formula & space group & system & expt. & functional & heat of formation [eV atom⁻¹] \\
\hline
Y$_2$Ir$_2$AlGe$_3$ & Immm & - & - & DFT-r2SCAN & -0.89 \\
TiCrH$_4$ & P4/mmm & - & - & DFT-r2SCAN & -0.28 \\
zirconium carbosulfide MAX phase & P6$_3$/mmc & - & - & r²SCAN+rVV10 & -1.59 \\
antifluorite lithium telluride & Fm$\bar{3}$m & - & formation enthalpy -355.64 kJ/mol (298.15 K) & DFT-HSE06 & -1.17 \\
Ca$_2$As & I4/mmm & - & - & DFT-PBE & -0.95 \\
Cs$_2$AuC$_6$ & P$\bar{3}$m1 & - & - & DFT-PBE & -0.08 \\
LaOF & P-43m & - & LaOF (R-3m): formation enthalpy -1211 kJ/mol (powder, 298 K, oxide melt drop solution calorimetry) & DFT-r2SCAN & -4.14 \\
ordered Na$_{0.5}$Li$_{0.5}$Cl & R$\bar{3}$m & - & - & r²SCAN+rVV10 & -2.12 \\
Cs$_3$CdH$_4$F & I4/mcm & - & - & DFT-r2SCAN & -0.84 \\
RbAu(IO$_3$)$_4$ & C2 & - & - & DFT-r2SCAN & -0.46 \\
barium zinc oxysulfide & Cmcm & - & - & DFT-r2SCAN & -2.05 \\
PbTeI$_6$ & R3 & - & - & rev-vdW-DF2 & -0.30 \\
Be$_2$Ga$_2$O$_5$ & P2$_1$ & - & - & DFT-r2SCAN & -2.42 \\
Hf(CN2)2 & Pbcn & - & - & DFT-r2SCAN & -0.63 \\
Sc2NiZn & Fm-3m & - & - & DFT-r2SCAN & -0.41 \\
RhCd$_2$ & P4/mmm & - & - & DFT-PBE & -0.16 \\
Ta$_2$AlC & P$\bar{3}$m1 & - & - & DFT-r2SCAN & -0.43 \\
LaBN$_2$ & Cmc2$_1$ & - & - & DFT-r2SCAN & -1.51 \\
Mg2Zn3Ge4As9 & C2 & - & - & DFT-r2SCAN & -0.26 \\
Ti$_2$WMoS$_{10}$ & Pmn2$_1$ & - & - & rev-vdW-DF2 & -0.99 \\
CoInO$_3$ & R3c & spin polarisation off & - & r²SCAN+U & -1.46 \\
Cs2S2O7 & C2 & - & - & DFT-r2SCAN & -1.79 \\
Ba5Ge3 & I4/mcm & - & - & DFT-r2SCAN & -0.64 \\
A15 niobium stannide & - & - & NbSn0.3333 (alloy, Pm-3n): formation enthalpy -21.59 kJ/mol (298 K, Knudsen effusion mass spectrometry at high temperature) & DFT-PBEsol & -0.21 \\